1. triclinic barium zinc pyrophosphate (space group P-1, No. 2): BLYP volume 14.6 Å³ per atom [experiment: volume 13.01 Å³/atom (diffraction)]
2. cubic uranium trisilicide (space group Pm-3m, No. 221): SCAN volume 15.7 Å³ per atom [experiment: volume 16.36 Å³/atom (diffraction)]
3. cubic Fe3Al2Si3O12 (space group Ia-3d, No. 230): DFT (PBEsol) volume 9.5 Å³ per atom [experiment: volume 9.54 Å³/atom (100 K, diffraction)]
4. sinoite (disilicon dinitride oxide): BEEF-vdW volume 12.0 Å³ per atom [experiment: volume 11.76 Å³/atom (diffraction)]
5. orthorhombic Ga2Sn2S5 (space group Pna21, No. 33): B3LYP volume 26.7 Å³ per atom [experiment: volume 23.33 Å³/atom (diffraction)]
6. monoclinic yttrium chloride (space group C2/m, No. 12): revPBE+D3 volume 29.6 Å³ per atom [experiment: volume 31.05 Å³/atom (diffraction)]
7. gallium arsenide: PBEsol, at 300 K with vibrations, on the crystal relaxed again in that volume 22.8 Å³ per atom [experiment: volume 22.59 Å³/atom (diffraction)]
8. tetragonal K2Ce(PO4)2 (space group I41/amd, No. 141): DFT-LDA volume 15.4 Å³ per atom [experiment: volume 15.86 Å³/atom (diffraction)]
9. C40 vanadium disilicide (space group P6422, No. 181): r2SCAN+rVV10 volume 12.4 Å³ per atom [experiment: volume 12.82 Å³/atom (diffraction)]
10. hexagonal InGaO3 (space group P63/mmc, No. 194): RPBE volume 12.3 Å³ per atom [experiment: volume 11.42 Å³/atom (diffraction)]
11. Cs2HgSn3S8 (space group P212121): r2SCAN meta-GGA volume 32.1 Å³ per atom [experiment: volume 30.25 Å³/atom (293 K, diffraction)]
12. NiAs-type manganese arsenide: r2SCAN+D4 volume 17.1 Å³ per atom [experiment: MnAs (Pnma): volume 16.73 Å³/atom (diffraction)]
13. orthorhombic Fe3Al2Si4 (space group Cmcm, No. 63): BLYP volume 13.0 Å³ per atom [experiment: volume 12.81 Å³/atom (293 K, diffraction)]
14. chalcopyrite magnesium silicon phosphide: vdW-DF-cx volume 20.9 Å³ per atom [experiment: volume 20.65 Å³/atom (diffraction)]
15. tetragonal CsPb2Br5 (space group I4/mcm, No. 140): HSE06 hybrid DFT volume 36.6 Å³ per atom
16. tetragonal BTO: LAK volume 13.4 Å³ per atom [experiment: volume 12.85 Å³/atom (diffraction)]
17. tetragonal LaAuSb2 (space group P4/nmm, No. 129): AM05 volume 25.3 Å³ per atom [experiment: volume 25.66 Å³/atom (diffraction)]
18. tausonite (STO): B3LYP volume 12.1 Å³ per atom [experiment: volume 11.91 Å³/atom (diffraction)]
19. cubic praseodymium hexaboride (space group Pm-3m, No. 221): r2SCAN+rVV10 volume 10.1 Å³ per atom [experiment: volume 10.00 Å³/atom (diffraction)]
20. Sr2Co2O5 (space group Ima2): r2SCAN0 volume 13.1 Å³ per atom [experiment: volume 13.36 Å³/atom (diffraction)]
21. orthorhombic RbCuZrS3 (space group Cmcm, No. 63): optB86b-vdW volume 22.2 Å³ per atom
22. luberoite (Pt5Se4): B3LYP volume 19.7 Å³ per atom [experiment: volume 18.35 Å³/atom (diffraction)]
23. orthorhombic Cs2Hg3S4 (space group Ibam, No. 72): BEEF-vdW volume 32.5 Å³ per atom [experiment: volume 29.19 Å³/atom (293 K, diffraction)]
24. AuSe (space group C2/m): rev-vdW-DF2 volume 23.4 Å³ per atom [experiment: volume 23.02 Å³/atom (diffraction)]
25. hexagonal VCo3 (space group P63/mmc, No. 194): vdW-DF2 volume 11.5 Å³ per atom [experiment: VCo3 (P6/mmm): volume 11.21 Å³/atom (diffraction)]
26. monoclinic K4Ge(P2S6)2 (space group C2/c, No. 15): DFT (PBEsol) volume 25.6 Å³ per atom [experiment: volume 25.91 Å³/atom (293 K, diffraction)]
27. α-lithium nitride: rVV10 volume 11.0 Å³ per atom [experiment: volume 11.36 Å³/atom (diffraction)]
28. rock-salt hafnium nitride: LAK volume 11.8 Å³ per atom [experiment: volume 11.53 Å³/atom (diffraction)]
29. orthorhombic YNiSi3 (space group Cmmm, No. 65): DFT (PBE) volume 16.4 Å³ per atom [experiment: YNiSi3 (Amm2): volume 16.59 Å³/atom (diffraction)]
30. monoclinic chlorate of potash: vdW-DF-cx volume 17.5 Å³ per atom [experiment: volume 17.05 Å³/atom (diffraction)]
31. FeSi-type rhenium monosilicide: r2SCANh volume 13.4 Å³ per atom [experiment: volume 13.61 Å³/atom (diffraction)]
32. orthorhombic Sr4V2O4(Se2O5)(SeO3)4 (space group Fdd2, No. 43): MS2 volume 15.2 Å³ per atom [experiment: volume 14.90 Å³/atom (296 K, diffraction)]